Simulation summary

According to RPBE, hexagonal TiSi2 (titanium silicide) (P6222, No. 180) (C40-structured) has a lattice constant a of 4.756 Å and a lattice constant c of 6.626 Å. Measurements on TiSi2 (P6422) find a = 4.69, c = 6.49 Å (film, Bragg-Brentano X-ray diffraction).
According to LDA, layered hexagonal (held flat) AlN with Li on 16.7% of the cation sites and P on 16.7% of the cation sites (stress-free, one quasi-random Al32Li8P8N48 cell) (remark: not checked against measurements) has a lattice constant a of 3.268 Å and a lattice constant c of 4.048 Å.
According to r²SCAN, Sc-substituted polar orthorhombic ZrO2 with Sc on 12.5% of cation sites and 3.12% of the O sites vacant to compensate it ((111) film, 0% epitaxial strain, one Zr28Sc4O62 SQS supercell) (remark: not checked against measurements; the polar phase is strongly distorted) has a lattice constant a of 5.249 Å, a lattice constant b of 5.075 Å and a lattice constant c of 5.120 Å.
According to LDA, wurtzite BeO alloyed with Zn at 25% of the cation sites (0 GPa, Be36Zn12O48 quasirandom supercell, single configuration) (remark: not checked against measurements) has a lattice constant a of 2.798 Å and a lattice constant c of 4.537 Å.
According to r²SCAN, rock salt Al0.75Sc0.25N with As on 2.08% of the anion sites (0 GPa, Al36Sc12N47As quasirandom supercell, single configuration) (remark: not checked against measurements) has a lattice constant a of 4.208 Å.
According to LDA, (Be, Si)-codoped GaN in the rocksalt structure (8.33% and 8.33% of cation sites, respectively) (0 GPa, Ga40Be4Si4N48 quasirandom supercell, single configuration) (remark: not checked against measurements) has a lattice constant a of 4.151 Å.
According to PBEsol, polar orthorhombic (Pca21) ZrO2 with La on 3.12% of the cation sites, Sc on 3.12% of the cation sites and compensating vacancies on 1.56% of the O sites (stress-free, one quasi-random Zr30LaScO63 cell) (remark: not checked against measurements) has a lattice constant a of 5.263 Å, a lattice constant b of 5.057 Å and a lattice constant c of 5.093 Å.
According to r2SCAN+rVV10, B3-type AlN with cation-site occupancies of 12.5% In and 12.5% La (0 GPa, Al36In6La6N48 quasirandom supercell, single configuration) (remark: not checked against measurements) has a lattice constant a of 4.584 Å.
At the r²SCAN level, GaN with dual cation substitution by Mg (8.33%) and Zr (8.33%) in the layered-hexagonal (h-BN-type) phase, layers held planar (pinned to the wurtzite polymorph's (0001) surface mesh, biaxial in-plane strain of -2%, cation disorder from a single Ga40Mg4Zr4N48 SQS) (remark: not checked against measurements) shows a lattice constant a of 3.174 Å and a lattice constant c of 5.289 Å.
At the PBEsol level, orthorhombic Hf-Au compound HfAu3 (Pmmn, No. 59) (with b the longer of the a and b axes) shows a lattice constant a of 4.7871 Å, a lattice constant b of 5.9988 Å and a lattice constant c of 4.8912 Å.
At the PBEsol level, Mg-substituted perovskite SrZrO3 (1 Mg on Sr sites per 8 formula units) (relaxed to zero stress, space group Pm, pseudocubic lattice a ≤ b ≤ c) (remark: not checked against measurements) shows a lattice constant a of 4.071 Å, a lattice constant b of 4.076 Å, a lattice constant c of 4.083 Å, a volume per formula unit of 67.75 Å³, a mean bond angle at the anions that join octahedra of 153.0 degrees and a largest deviation of a cell angle from 90° of 1.0 degrees.
At the PBEsol level, ZB ZnO containing zirconium dopants on 4.17% of cation sites and compensating cation vacancies at a site fraction of 4.17% (0 GPa, Zn44Zr2O48 quasirandom supercell, single configuration) (remark: not checked against measurements) shows a lattice constant a of 4.544 Å.
At the r2SCAN+rVV10 level, Zn0.67Mg0.33O in the flat-layer P6_3/mmc-type hexagonal structure (planarity imposed), 4.17% of cation sites occupied by Sr (0 GPa, Zn30Mg16Sr2O48 quasirandom supercell, single configuration) (remark: not checked against measurements) shows a lattice constant a of 3.469 Å and a lattice constant c of 4.388 Å.
According to r²SCAN, B3-type GaN with cation-site occupancies of 12.5% Sr and 12.5% Zr (0 GPa, Ga36Sr6Zr6N48 quasirandom supercell, single configuration) (remark: not checked against measurements) has a lattice constant a of 4.688 Å.
According to r²SCAN, AlN with dual cation substitution by Ca (8.33%) and Hf (8.33%) in the layered-hexagonal (h-BN-type) phase, layers held planar (pinned to the wurtzite polymorph's (0001) surface mesh, biaxial in-plane strain of -1%, cation disorder from a single Al40Ca4Hf4N48 SQS) (remark: not checked against measurements) has a lattice constant a of 3.175 Å and a lattice constant c of 4.633 Å.
According to PBEsol, layered hexagonal (held flat) ZnO with S on 4.17% of the anion sites (stress-free, Zn48O46S2 cell) (remark: not checked against measurements) has a lattice constant a of 3.425 Å and a lattice constant c of 4.564 Å.